DFT results

## copper germanium sulfide (No. 44), substitutional Pb on the Ge site (Pb(Ge)), 1 in every 5 substituted
r²SCAN results
ΔE_sub: 0.57 eV

## NbMo6 (No. 166), (0001) face, 12.7 Å thick film
GGA-PBEsol results
N(E) within ~0.2 eV of E_F: 0.922 states/eV per atom

## IrCo5Ni (Cm)
GGA-PBEsol results
calculated band gap E_g: 0.00 eV

## VCo3 (No. 221), (111) face, 8.0 Å thick film
GGA-PBEsol results
remark: doubtful
N(E) within ~0.2 eV of E_F: 0.943 states/eV per atom
spin polarization P close to the Fermi level: -51.47 %
highest spin magnetic moment among all atomic sites: 1.132 μ_B

## Pt2AuZn7 (No. 156)
GGA-PBEsol results
lowest optical phonon frequency at Γ (imaginary shown as negative): 25.33 1/cm

## Mg4Pd5Au4 (P-1), Zn substituting for Pd (next to 3 Au, 5 Mg and 4 Pd), 1 in 10
HISS results
N(E) within ~0.4 eV of E_F: 0.254 states/eV per atom

## Pt2CuIn4 (R-3m)
GGA-PBEsol results
elastic stiffness coefficient c33: 159.1 GPa
elastic stiffness coefficient c44: 32.39 GPa
Poisson's ratio (Voigt–Reuss–Hill average): 0.403
polycrystalline longitudinal elastic wave velocity v_l: 3.415 km/s
v_t (polycrystal): 1.379 km/s
θ_D from the mean sound velocity: 170.0 K

## YZrBi (No. 139), (100) face, 6.4 Å thick film
HSE results
workfunction: 3.44 eV

## K3Pt2O4 (No. 63), neutral K monovacancy (V(K)) (6-fold site), vs. pure elements, 36 atoms/cell
PET-OMat-S (machine-learned potential) results
ΔE_f: 2.05 eV

## Sr3Au9Ag2 (C2/m), Ga substituting for Au (8-fold site), 1 in 18
GGA-PBEsol results
ΔE_sub: -0.24 eV

## TeO3 (R-3c), (10-10) surface, 5.7 Å film
HISS results
calculated band gap E_g: 3.35 eV
lab value: bulk TeO3 (VF3-type rhombohedral (phase I, beta-TeO3), R-3c): band gap = 3.25 eV (powder)

## wurtzite HgTe (P63mc)
GGA-PBEsol results
Voigt–Reuss–Hill shear modulus: 13.64 GPa
polycrystalline Young's modulus (Hill): 36.87 GPa
elastic stiffness coefficient c11: 60.77 GPa
elastic stiffness coefficient c12: 35.53 GPa
elastic stiffness coefficient c13: 27.07 GPa
elastic stiffness coefficient c33: 72.58 GPa
lab value: HgTe (F-43m): shear modulus = 14.7 GPa, Young's modulus = 39.4 GPa (290 K, Hill average from single-crystal stiffnesses)